Computed values

Task: estimate the HSE06 result for CdBeTe2 (space group I-42d).
Answer: computed VBM–CBM gap 2.73 eV

Q: What does an optimally tuned hybrid with spin-orbit coupling give for Ge3 Mg2 O8 (space group C2/m)?
A: The computed VBM–CBM gap is 6.57 eV.

Q: What does DD-r2SCANH with spin-orbit coupling give for Cu3 O19 Ta7 (space group P6<sub>3</sub>/m)?
A: The computed VBM–CBM gap is 2.65 eV.

Q: What does r²SCAN give for Ba1 Dy1 O6 Sb1 Sr1 (space group F-43m) (remark: 4f levels left out)?
A: The computed VBM–CBM gap is 4.58 eV.

Q: What does r²SCAN give for I8 Na2 Sr3 (space group C2/m)?
A: The computed VBM–CBM gap is 4.47 eV.

Task: estimate the HSE06 result for O7 P2 Si1 (space group P6<sub>3</sub>/m).
Answer: computed VBM–CBM gap 8.19 eV

Q: What does r2SCANh give for Ga1 O9 Ta3 (space group Pmc2<sub>1</sub>)?
A: The computed VBM–CBM gap is 4.24 eV.

Task: estimate the HSE06 result for BaB4O7 (space group Pmn21).
Answer: computed VBM–CBM gap 8.71 eV

Q: What does TASK give for Ba1 Cu1 Se3 Y1 (space group Cmcm)?
A: The computed VBM–CBM gap is 1.86 eV.

Task: estimate the TASK result for Ag2 Hg1 S2 Se2 Sn1 (space group C2).
Answer: computed VBM–CBM gap 0.64 eV

Task: estimate the HSE06 result for B6 Cd4 O13 (space group I-43m).
Answer: computed VBM–CBM gap 4.23 eV

Q: What does r²SCAN give for Pb2GeO4 (space group P42/mbc)?
A: The computed VBM–CBM gap is 2.46 eV.

Task: estimate the HSE06 result for La2 O5 Zr1 (space group Pnma).
Answer: computed VBM–CBM gap 5.55 eV

Q: What does HSE06 give for BaLa2ZnO5 (space group I4/mcm)?
A: The computed VBM–CBM gap is 4.66 eV.
Experiment gives it an optical gap of 4.7 eV (roughly, from a Tauc plot for an indirect gap, at an unstated temperature, by diffuse reflectance, on a powder).

Q: What does HSE06 give for Pb2ZrTiO6 (space group R3)?
A: The computed VBM–CBM gap is 3.87 eV.

Q: What does DD-r2SCANH with spin-orbit coupling give for hafnon (HfSiO<sub>4</sub>)?
A: The computed VBM–CBM gap is 8.62 eV.
Measurements on HfSiO4 (amorphous) find a band gap of 6.0 eV.

Task: estimate the rev-vdW-DF2 result for Hf1 Sb1 (space group Cmcm).
Answer: computed VBM–CBM gap 0.00 eV

Q: What does HSE06 give for Bi3SbTe6 (space group P21/m)?
A: The computed VBM–CBM gap is 0.95 eV.

Q: What does r²SCAN give for ordered TiGe<sub>0.125</sub>Si<sub>0.875</sub> (space group P-1)?
A: The computed VBM–CBM gap is 0.00 eV.

Q: What does r²SCAN give for AgSn2Sb3 (space group P-3m1)?
A: The computed VBM–CBM gap is 0.00 eV.

Q: What does HSE06+D3 give for In1 Na3 O4 Rb2 (space group Pnnm)?
A: The computed VBM–CBM gap is 3.70 eV.

Q: What does HSE06 give for Rb1 Sn1 Te2 (space group I4/mcm)?
A: The computed VBM–CBM gap is 0.00 eV.

Task: estimate the DD-r2SCANH with spin-orbit coupling result for Be1 O2 Zn1 (space group I-42d).
Answer: computed VBM–CBM gap 6.03 eV

Task: estimate the r²SCAN result for InB3O6 (space group Pca21).
Answer: computed VBM–CBM gap 2.81 eV